Calculations on half-Heusler AlLiSi (+1% biaxial strain in the (110) plane) with MACE-MPA-0 (machine-learned potential) yield a lowest q = 0 optical phonon frequency ν_opt (minus sign if imaginary) of 300.4 cm^-1.
Calculations on BGaNP (P3m1) (+3% biaxial strain in the (0001) plane) with DFT (r2SCAN) yield an average volume per atom of 12.5 A^3/atom.
Calculations on NiSiTi (F-43m) with DFT-LDA yield an average volume per atom of 13.6 A^3/atom. As measured, NiSiTi (Pnma) has a volume of 13.19 Å³/atom (diffraction).
Calculations on AgAlCuZr (P4mm) with SevenNet-0 (machine-learned potential) yield a C11 of 86.90 GPa, a C12 of 89.20 GPa, a C13 of 87.02 GPa, a C33 of 129.5 GPa and a C44 of 49.20 GPa.
With DFT (PBEsol), we obtain for MgCuO2 (R3m) a heat of formation of -1.53 eV atom⁻¹.
With DFT (PBEsol), we obtain for PtS (P4_2/mmc) (-0.5% uniaxial strain along [001]) an isotropic shear modulus μ (Hill approximation) of 33.36 GPa, a Hill Young's modulus EH of 93.25 GPa, a C11 of 214.8 GPa, a C12 of 66.82 GPa and a C13 of 141.8 GPa.
Calculations on SrCu2Se2 (I4/mmm) with DFT-LDA yield a B0 of 76 GPa.
With GLLB-SC, we obtain for OZn (+3.6% biaxial strain in the (0001) plane, other dimensions held) a harmonic mean of the directional hole effective masses of 0.659 m₀. Experiment gives unstrained OZn (P63mc) a hole mass of 0.59 m_e (overall value).
Calculations on hexagonal SZn with DFT (PBEsol) yield an average volume per atom of 19.2 A^3/atom. Measurements on it find a volume of 19.81 Å³/atom (diffraction).
With DFT (r2SCAN), we obtain for rock-salt BP a density of states N(E) averaged over approximately EF ± 0.2 eV of 0.350 states/eV per atom, a ⟨vF⟩ of 11.70 10⁵ m/s and an energy relative to wurtzite of 1208 meV/atom.
Calculations on TaTi2B6 (R-3m) with PET-OMAD-S (machine-learned potential) yield a heat of formation of -1.02 eV atom⁻¹.
Calculations on CdCl2-type CdBr2 (R-3m) (+1.5% uniaxial strain along [11-20]) with r²SCAN+D3(BJ) yield an E_strained − E_unstrained of 0.705 meV/atom and an axial stress under uniaxial loading (tensile positive) of 0.603 GPa.
Calculations on AsB2Sb (P-4m2) (at 8 GPa) with PBE0 yield a computed band gap of 2.04 eV.
With GFN1-xTB (tight binding), we obtain for hexagonal diamond Si (+3% biaxial strain in the (10-10) plane) an E_strained − E_unstrained of 19.68 meV/atom and an average in-plane stress (σxx + σyy)/2 (tensile > 0) of 4.455 GPa.
With HSE06@PBE, we obtain for ordered Mg0.5Cd0.5Se (P3m1) a computed Eg (direct) of 2.251 eV.
Calculations on antifluorite K2Se (at 1 GPa) with DFT (PBEsol) yield a νH of 0.323, a polycrystalline longitudinal sound velocity of 3.671 km/s, an aggregate shear-wave velocity VS of 1.879 km/s and an elastic Debye temperature θD of 191.9 K.